Computed values

compound & symmetry & case & theory & remark & volume [Å³/atom] & measured \\
\hline
Fe-Co-Pt-Ni compound Fe2Co3PtNi2 & No. 25 & - & HSE06 & doubtful: it relaxed to a cell whose proportions differ from the given one's by over 8% & 12.4 & - \\
Mn5B6 (manganese boride) & No. 65 & ISPIN = 1 & PBEsol & - & 7.6 & - \\
Ti-Ta-Cu compound Ti2TaCu6 & No. 191 & - & SCAN+rVV10 & - & 12.9 & - \\
Ta-Pd-Ga compound TaPd9Ga2 & No. 139 & ordered I4/mmm structure with 67% unlike-atom pairs & PBEsol & - & 14.6 & - \\
SrSb4O6Br2 & No. 139 & under biaxial strain of -0.75% in the (001) plane & r2SCAN+D3(BJ)-ATM & - & 17.8 & - \\
Y-Fe-In compound Y2Fe2In & No. 65 & under biaxial strain of -0.8% in the (010) plane & optPBE-vdW & - & 20.8 & - \\
Nb2InO6 (niobium indium oxide) & No. 12 & 4 GPa & SevenNet-0 (machine-learned potential) & - & 13.2 & - \\
ordered GaSb0.25As0.75 & No. 8 & uniaxial [001] strain of -1.5% & GFN1-xTB (tight binding) & - & 25.1 & - \\
In4PAsBiSb & No. 6 & - & r²SCAN & - & 31.8 & - \\
Nb-W compound Nb11W & No. 71 & uniaxial [010] strain of +0.75% & PBEsol & - & 17.3 & - \\
YbRuSe3 & Pnma & - & PBEsol & - & 19.7 & - \\
TiPt2S5Se & No. 8 & - & rev-vdW-DF2 & - & 19.2 & - \\
chalcopyrite CuAlS2 & - & under biaxial strain of +0.5% in the (001) plane & PET-MAD-S 1.6 (machine-learned potential) & - & 18.4 & unstrained CuAlS2 (I-42d): volume 18.57 Å³/atom (diffraction) \\
PtIr2NiGe4 & Pm & - & PBEsol & - & 15.1 & - \\
RaCr2Bi2 & I4/mmm & at 1 GPa & r²SCAN & - & 29.6 & - \\
CsNbCl3 & P63/mmc & - & PBEsol & - & 26.5 & - \\